Formula; Symmetry; System; measured; Functional; Remark; Calculated Eg [eV]
orthorhombic BaCuS3Sc; Cmcm, #63; -; optical gap 2.06 eV (at an unstated temperature, by diffuse reflectance, on a powder); DFT-HSE06; -; 1.76
Nb7Ru6B8; Pm; -; -; DFT-r2SCAN; -; 0.00
rhombohedral LaMoO24Y12Zr2; R-3, #148; -; -; DFT-HSE06; -; 0.92
rhombohedral AsDyOZn; R-3m, #166; -; -; DFT-HSE06; 4f levels left out; 1.35
cubic Al4LaY; F-43m, #216; -; -; DFT-r2SCAN; -; 0.00
rhombohedral BiCaO6SrTa; R3, #146; -; -; DFT-HSE06; -; 4.68
tetragonal Nb5Te4; I4/m, #87; no spin; -; DFT-r2SCAN; -; 0.00
WONH; P3m1; -; -; DFT-HSE06; -; 2.16